Computed values

crystal  symmetry  case  method  result  measured
FeMoB2  Amm2  -  optB88-vdW  density of states within about 0.2 eV of the Fermi level 0.561 states/eV per atom; mean Fermi velocity 3.332 10⁵ m/s; spin polarisation near the Fermi level -15.26 %; largest spin moment on one atom 1.786 μB  -
orthorhombic lithium trisilicate (Li$_{2}$Si$_{3}$O$_{7}$)  Pbcm, orthorhombic  under uniaxial strain of +0.8% in the [100] direction  r²SCAN+rVV10  energy relative to the unstrained cell 0.209 meV/atom; uniaxial stress, positive in tension 0.719 GPa  -
tetragonal Sr$_{3}$NiN$_{2}$O  P4/mmm, tetragonal  -  DFT-PBEsol  volume 17.5 Å³/atom  -
tetragonal NbRu$_{5}$Al$_{4}$  P4/mmm, tetragonal  -  hybrid DFT (HSE06)  elastic constant C33 411.1 GPa; elastic constant C44 113.2 GPa; Poisson's ratio (Hill average) 0.269; longitudinal speed of sound in a polycrystal 6.832 km/s; transverse speed of sound in a polycrystal 3.841 km/s; elastic Debye temperature 531.8 K  -
Ag4CuNiSn2  Pm  -1% uniaxial strain along [100]  DFT-PBEsol  volume 16.5 Å³/atom  -
TiSi2-type titanium digermanide  -  under uniaxial strain of +1% in the [100] direction  r²SCAN+rVV10  volume 15.8 Å³/atom  unstrained TiGe2 (Fddd): volume 15.97 Å³/atom (diffraction)
rhombohedral HfZr$_{2}$S$_{3}$Se$_{3}$  R3, rhombohedral  -1.5% strain along [11$\bar{2}$0], no Poisson relaxation  r²SCAN+D3(BJ)  mean distance to the nearest neighbour 2.575 Å; shortest distance from Se to its first shell of neighbours 2.652 Å; longest distance from Se to its first shell of neighbours 2.689 Å  -
tetragonal TiTa$_{7}$  P4/mmm, tetragonal  -  EAM (force field)  volume 18.0 Å³/atom  -